Calculated properties

When N incorporated on the O sublattice in zinc oxide (Imm2, orthorhombic) (doped with 12.5% nitrogen and biaxially strained by -4.5% in the (110) plane) is calculated with HSE06, the calculated largest gap near E$_F$ is 0.426 eV, the calculated ε(lowest unoccupied) − ε(highest occupied) is 0.384 eV and the largest on-site spin moment is 0.458 μ_B. As measured, undoped ZnO (phase not stated) has a band gap of 3.35 eV (bulk literature value).

When Au incorporated on the Zn sublattice (site 3 of 3) in Mg$_3$Zn$_3$S$_5$Se (P3m1, trigonal) (1 of 9 replaced) is calculated with GGA-PBEsol, the calculated largest gap near E$_F$ is 1.162 eV and the calculated ε(lowest unoccupied) − ε(highest occupied) is 0.000 eV.

We ran PBEsol0 on Co incorporated on the Ga sublattice in Ag$_2$GaAlS$_4$ (I-4, tetragonal) (1 of 5 replaced) (remark: doubtful) and found that its calculated largest gap near E$_F$ is 1.598 eV.

When cubic gallium arsenide is calculated with HSE06@PBE, the calculated largest gap near E$_F$ is 1.109 eV and the calculated ε(lowest unoccupied) − ε(highest occupied) is 1.109 eV. In the lab, it shows a band gap of 1.42 eV (cubic, direct).

We ran LDA on MgCdZnS3 (P3m1) and found that its calculated largest gap near E$_F$ is 1.500 eV and its calculated ε(lowest unoccupied) − ε(highest occupied) is 1.500 eV.

When P incorporated on the O sublattice (site 1 of 2) in HfThSi$_2$O$_8$ (I-4m2, tetragonal) (1 of 24 replaced) is calculated with LDA, the calculated largest gap near E$_F$ is 1.823 eV and the calculated ε(lowest unoccupied) − ε(highest occupied) is 0.385 eV.

When Li$_2$CdMn$_3$O$_8$ (R-3m, rhombohedral) is calculated with HSE06, the calculated largest gap near E$_F$ is 2.897 eV, the calculated ε(lowest unoccupied) − ε(highest occupied) is 2.897 eV and the largest on-site spin moment is 2.707 μ_B.

We ran r²SCAN on Br incorporated on the S sublattice in strontium disulfide (I4/mcm, tetragonal) (1 of 16 replaced) (remark: doubtful) and found that its calculated largest gap near E$_F$ is 0.880 eV. Measurements on SrS2 (C2/c) find a band gap of 2.47 eV (nanostructure, diffuse reflectance).